Computed values

CuAl₃ in Pm-3m, No. 221 by DFT-r2SCAN -> density of electronic states g(E) within roughly 0.2 eV on either side of the Fermi level 0.343 states/eV per atom, average Fermi velocity 12.48 10⁵ m/s, Hill-averaged shear modulus GH 44.94 GPa, aggregate Young's modulus Y (VRH) 118.1 GPa, energy difference ΔE with respect to the C2/m phase 17.35 meV/atom, Poisson's ratio from the Hill-averaged bulk and shear moduli 0.314
CrGa₂B₂ in Imm2, No. 44 by PET-OMat-S (machine-learned potential) -> lowest Γ-point phonon frequency excluding acoustic modes (imaginary reported as negative) 103.0 cm^-1
HfZr2Ti2N5 in R3m, +1.6% biaxial strain in the (0001) plane by DFT-PBEsol -> volume per atom 10.9 A^3/atom
InGa3NSb3 in R3m by PET-OMAD-S (machine-learned potential) -> Hill-averaged shear modulus GH 21.20 GPa, aggregate Young's modulus Y (VRH) 57.11 GPa, elastic tensor component C11 88.46 GPa, elastic tensor component C12 49.75 GPa, elastic tensor component C13 47.44 GPa, elastic tensor component C33 93.57 GPa
HfNbSe₄ in R-3m, No. 166, 6 GPa by rev-vdW-DF2 -> density of electronic states g(E) within roughly 0.2 eV on either side of the Fermi level 0.680 states/eV per atom
YGaSc₂Al₂N₆ in C2, No. 5, 2 GPa by DFT-PBE -> calculated energy gap 1.24 eV
Ga₂Al₂PAs₃ in P-4m2, No. 115, -1% biaxial strain parallel to (001) by GFN1-xTB (tight binding) -> ΔE vs. the undeformed cell 1.282 meV/atom, ⟨σ∥⟩ (tension positive) -0.926 GPa
InGa₃Te₄ in P3m1, No. 156, -2% biaxial strain parallel to (0001) by DFT (LDA) (remark: doubtful: the gap is so narrow that the bands may be crossed or inverted) -> calculated energy gap 0.13 eV
Sn₄S₃Se₅ in Cm, No. 8 by PBE+D3(BJ) -> calculated minimum direct energy gap 0.664 eV
B27-TiB, +2% biaxial strain parallel to (100) by DFT-PBE -> volume per atom 11.0 A^3/atom [measured: unstrained TiB (Pnma): volume 10.67 Å³/atom (diffraction)]
NiTiCl6 in R3, +3% biaxial strain in the (0001) plane, other dimensions held by revPBE -> largest on-site spin moment 1.439 Bohr magnetons
GeSi₆C₇ in R3m, No. 160, 1.5 GPa by rev-vdW-DF2 -> volume per atom 11.0 A^3/atom
Al₅BN₃P₃ in Cm, No. 8, 3 GPa by PET-OMAD-S (machine-learned potential) -> volume per atom 13.5 A^3/atom
beta-Si₃N₄ in P6₃/m, No. 176, initially P63/m by SCAN (remark: doubtful: it includes the strain energy of another functional's geometry) -> E_f -1.24 eV/atom [measured: formation enthalpy -828 kJ/mol, or -1.226 eV/atom (powder, 298.15 K, fluorine combustion calorimetry)]
Sn2BiTaO6 in R-3 by LAK -> volume per atom 15.5 A^3/atom
Ti₂MnCN₂ in P3m1, No. 156 by DFT-PBEsol -> crystallographic density Dx 5.856 g/cm3, mean NN distance 2.040 Å, lattice parameter a 2.966 Å, c 7.098 Å, avg. NN distance at the Mn site (6 neighbors) 2.047 Å
Sn₃Si₅ in R3m, No. 160, +2% biaxial strain parallel to (0001) by DFT-PBE -> ΔE vs. the undeformed cell 8.701 meV/atom, ⟨σ∥⟩ (tension positive) 2.594 GPa
In₄PAs₂Sb in P3m1, No. 156 by DFT-r2SCAN -> Hill-averaged shear modulus GH 26.33 GPa, aggregate Young's modulus Y (VRH) 68.08 GPa, elastic tensor component C11 91.61 GPa, elastic tensor component C12 40.68 GPa, elastic tensor component C13 29.29 GPa, elastic tensor component C33 111.3 GPa
Mo₂Co₃Pt₃ in Pmmm, No. 47 by RPBE -> total density of states (TDOS) at EF 1.212 states/eV per atom, degree of spin polarisation around EF 24.50 %, largest on-site spin moment 0.748 Bohr magnetons
NaScSe₂O₆ in Pnma, No. 62, applied [010]–[100] shear of +4.5% by DFT-PBEsol (remark: doubtful: the cell isn't fully relaxed) -> electron effective mass m* 3.15 m0
CaMn₂Sb₂ in P-3m1, No. 164 by DFT-r2SCAN -> magnetization M 0.00 μ_B/atom
ZrNBr, 2D form, strained -1% along both in-plane axes by DFT-HSE06 -> calculated minimum direct energy gap 3.235 eV
ZrTiO4 in I-4m2 by rigid-ion Morse (force field) -> lowest Γ-point phonon frequency excluding acoustic modes (imaginary reported as negative) 210.4 cm^-1
hexagonal GaS, +3% biaxial strain parallel to (0001) by PBE+D3(BJ) -> volume per atom 22.4 A^3/atom [measured: unstrained GaS (P63/mmc): volume 21.57 Å³/atom (diffraction)]
SnWN2Se2 in P4mm by DFT-r2SCAN -> density of electronic states g(E) within roughly 0.2 eV on either side of the Fermi level 0.379 states/eV per atom
RuCoNi₂Si₈ in R3m, No. 160 by SevenNet-0 (machine-learned potential) -> volume per atom 13.7 A^3/atom
MnSnSe₃ in R3, No. 146, uniaxial strain ∥ [0001]: +1% by MACE-MPA-0 (machine-learned potential) -> ΔE vs. the undeformed cell 0.365 meV/atom, σ_uniaxial (tensile > 0) 0.464 GPa
SnP in P6₃/mmc, No. 194, initial structure: wurtzite by DFT-r2SCAN (remark: doubtful: it includes the strain energy of another functional's geometry) -> energy difference ΔE with respect to the I4mm phase 72.33 meV/atom
AgCo in R-3m, No. 166, cell parameters taken from RhCo by DFT-PBE -> density of electronic states g(E) within roughly 0.2 eV on either side of the Fermi level 1.078 states/eV per atom, average Fermi velocity 3.301 10⁵ m/s, degree of spin polarisation around EF -73.83 %, largest on-site spin moment 1.656 Bohr magnetons
MnFe₃Co₂Ni₂ in Fmmm, No. 69, +2% biaxial strain parallel to (001) by DFT-PBE (remark: doubtful) -> density of electronic states g(E) within roughly 0.2 eV on either side of the Fermi level 0.977 states/eV per atom, degree of spin polarisation around EF -65.44 %, largest on-site spin moment 3.137 Bohr magnetons, ΔE vs. the undeformed cell 7.386 meV/atom
TiTaC in P3m1, No. 156, cell parameters taken from TiMoC by RPBE -> density of electronic states g(E) within roughly 0.2 eV on either side of the Fermi level 0.843 states/eV per atom, average Fermi velocity 2.980 10⁵ m/s
zinc blende GeC in F-43m, No. 216 by LAK (remark: doubtful: it includes the strain energy of another functional's geometry) -> energy difference ΔE with respect to the Cm phase -523.1 meV/atom